DFT results

With PBEsol, we obtain for MgNi2O4 (space group I41/a) (spins ferromagnetic) a cell volume per atom of 10 Å^3/atom. Calculations on Ga7PAs2Sb4 (space group R3m) with PET-OMAD-S (machine-learned potential) yield a cell volume per atom of 26 Å^3/atom. Calculations on Sc4GaC2Pb (space group P-6m2) with r2SCAN yield a cell volume per atom of 18 Å^3/atom. With PBEsol, we obtain for stillwellite-type PbBPO5 (under 6 GPa pressure) a cell volume per atom of 11 Å^3/atom. In the lab, PbBPO5 (P3121) at ambient pressure shows a volume of 11.55 Å³/atom (diffraction). With BLYP, we obtain for NbW4Mo5 (space group P4/mmm) a cell volume per atom of 17 Å^3/atom. With PET-OMAD-S+D3(BJ) (machine-learned potential), we obtain for Hf3TeS5 (space group P31m) a cell volume per atom of 22 Å^3/atom. Calculations on Lu4Sc2CoO12 (space group P1) with r2SCAN yield a cell volume per atom of 12 Å^3/atom. Calculations on Fe6GaIn (space group P4/mmm) with AM05 yield a cell volume per atom of 12 Å^3/atom. With PET-OMat-S (machine-learned potential), we obtain for Pd2NiSn4 (space group R-3m) (under uniaxial strain of +3% in the [1-100] direction) a cell volume per atom of 21 Å^3/atom. Calculations on CuNi2AuIn2 (space group Cmmm) (under uniaxial strain of -3% in the [001] direction) with r2SCAN yield a cell volume per atom of 17 Å^3/atom. Calculations on Mn2CoPt2Fe3 (space group Amm2) with r2SCAN yield a cell volume per atom of 13 Å^3/atom. With r2SCAN, we obtain for LaZn2GeC (space group Cmcm) a cell volume per atom of 18 Å^3/atom. Calculations on FeV2TeS5 (space group Cm) with rVV10 yield a cell volume per atom of 19 Å^3/atom. Calculations on Na3Ba3Sb2Bi (space group P-62m) (under 3 GPa pressure) with vdW-DF3-opt2 yield a cell volume per atom of 32 Å^3/atom. With r2SCAN, we obtain for Hg2Mg5S4Se3 (space group R3m) (+4.5% equibiaxial strain in (11-20)) a cell volume per atom of 26 Å^3/atom. Calculations on SO3 (space group P2_1/c) (under uniaxial strain of +2% in the [001] direction) with rev-vdW-DF2 yield a cell volume per atom of 13 Å^3/atom. When unstrained SO3 (P21/c) is measured, the volume is 13.78 Å³/atom (diffraction). Calculations on K2LiGaF6 (space group Fm-3m) (under 10 GPa pressure) with PET-OMAD-S+D3(BJ) (machine-learned potential) yield a cell volume per atom of 11 Å^3/atom. With r2SCAN+D4, we obtain for CBr4N2S3 (space group Pna2_1) a cell volume per atom of 24 Å^3/atom. Calculations on Be4Mg2SeTe5 (space group Cm) with PBEsol yield a cell volume per atom of 25 Å^3/atom. With PET-OMat-S (machine-learned potential), we obtain for AlMo2Mn (space group F-43m) (remark: not the ground state) a cell volume per atom of 15 Å^3/atom. Calculations on MgCdSn2O4 (space group Pmm2) with HSE06+D3 yield a cell volume per atom of 17 Å^3/atom. With SevenNet-0 (machine-learned potential), we obtain for half-Heusler TiNiSn a cell volume per atom of 18 Å^3/atom. Measurements on it find a volume of 17.44 Å³/atom (diffraction). With r2SCAN, we obtain for IrRh7 (space group Fm-3m) a cell volume per atom of 14 Å^3/atom. Calculations on kesterite Ag2ZnSiS4 (-3% equibiaxial strain in (001)) with HSE06 yield a cell volume per atom of 21 Å^3/atom. Calculations on Ba5In (space group P4/mmm) with PET-OMat-S (machine-learned potential) yield a cell volume per atom of 56 Å^3/atom. With PET-MAD-S 1.6+D3(BJ) (machine-learned potential), we obtain for SiBr3At (space group Pmn2_1) a cell volume per atom of 37 Å^3/atom. Calculations on C14H4Te12 (space group P-1) with r2SCAN+D3(BJ) yield a cell volume per atom of 21 Å^3/atom. With r2SCAN, we obtain for Mg3PdAu5Zn3 (space group Imm2) (under uniaxial strain of +0.5% in the [100] direction) a cell volume per atom of 16 Å^3/atom. Calculations on La2Er2In2O (space group I4/mmm) with HSEsol yield a cell volume per atom of 26 Å^3/atom. With PBEsol, we obtain for La2Ni3MnSn4 (space group P-4m2) (remark: not the ground state) a cell volume per atom of 20 Å^3/atom. Calculations on La4Zn2Al (space group R-3m) with PET-MAD-S 1.6 (machine-learned potential) yield a cell volume per atom of 28 Å^3/atom. With r2SCAN, we obtain for Lu2NiIrAl4 (space group Amm2) (+3% equibiaxial strain in (010)) a cell volume per atom of 18 Å^3/atom.